With r²SCAN, we obtain for Sc4TiNb4N2 in I4/mmm, No. 139 a formation enthalpy of -0.7 eV atom⁻¹.
Calculations on delafossite AgTaN2 in R-3m, No. 166 with HSE yield a formation enthalpy of -0.5 eV atom⁻¹.
With r²SCAN, we obtain for HfTiV4 in R3m a formation enthalpy of 0.1 eV atom⁻¹.
With r²SCAN, we obtain for Ti5HgB8 in P-6m2 a formation enthalpy of -1.0 eV atom⁻¹.
With r²SCAN, we obtain for Co3B (tricobalt boride) in Cmcm, No. 63 a formation enthalpy of -0.1 eV atom⁻¹.
Calculations on NOF (nitrosyl fluoride) in P212121, No. 19 with r2SCAN+rVV10 yield a formation enthalpy of -0.5 eV atom⁻¹.
With r²SCAN, we obtain for RhTe3 in Im-3, No. 204 a formation enthalpy of -0.2 eV atom⁻¹.
With r²SCAN, we obtain for RbHgAlSe3 in P21/c, No. 14 a formation enthalpy of -1.0 eV atom⁻¹.
With HSE, we obtain for Na2SeO4 in Cmcm a formation enthalpy of -1.4 eV atom⁻¹. In the lab, Na2SeO4 (Fddd) shows a formation enthalpy of -254 kcal/mol (298 K).
With r²SCAN, we obtain for SiC (silicon carbide) in P6cc, No. 184 a formation enthalpy of 0.0 eV atom⁻¹. Experimentally, SiC (phase not stated) has a formation enthalpy of -65 kJ/mol (298 K).
Calculations on double perovskite La2MgGeO6 with r²SCAN yield a formation enthalpy of -3.1 eV atom⁻¹.
With r2SCAN+rVV10, we obtain for BaY2Be2As4 in R-3m a formation enthalpy of -1.1 eV atom⁻¹.
With r2SCAN+U, we obtain for Cu2Ta4O11 in C2, No. 5 a formation enthalpy of -2.7 eV atom⁻¹.
Calculations on SnP in R-3m with r²SCAN yield a formation enthalpy of 0.0 eV atom⁻¹.
With HSEsol, we obtain for AlSi2ON3 in P63/m, No. 176 a formation enthalpy of -1.8 eV atom⁻¹.
Calculations on Zr5Ge3 in P63/mcm, No. 193 with r²SCAN yield a formation enthalpy of -0.9 eV atom⁻¹.
With r²SCAN, we obtain for BaN2 (barium pernitride) in Pbcn, No. 60 a formation enthalpy of -0.6 eV atom⁻¹. Measurements on BaN2 (C2/c) find a formation enthalpy of -41 kcal/mol (298 K).
Calculations on RbB18N18(N3) in Pm, No. 6 with r²SCAN yield a formation enthalpy of -1.2 eV atom⁻¹.
Calculations on TlHf3S6 in P-3m1, No. 164 with r2SCAN+rVV10 yield a formation enthalpy of -1.6 eV atom⁻¹.
Calculations on Mg4BeSi10O25 in Ccc2, No. 37 with r²SCAN yield a formation enthalpy of -3.0 eV atom⁻¹.
With r²SCAN, we obtain for Ti2SnO5 in Cmcm, No. 63 a formation enthalpy of -2.7 eV atom⁻¹.
With r2SCAN+rVV10, we obtain for PbY2Mn3Te14 in P4mm, No. 99 a formation enthalpy of -0.6 eV atom⁻¹.
Calculations on PdPtS2 in Pmna, No. 53 with r²SCAN yield a formation enthalpy of -0.5 eV atom⁻¹.
With HSEsol, we obtain for wurtzite boron nitride a formation enthalpy of -1.4 eV atom⁻¹. Experiment gives it a formation enthalpy of -1.364 eV/atom (powder, 298.15 K, fluorine bomb calorimetry).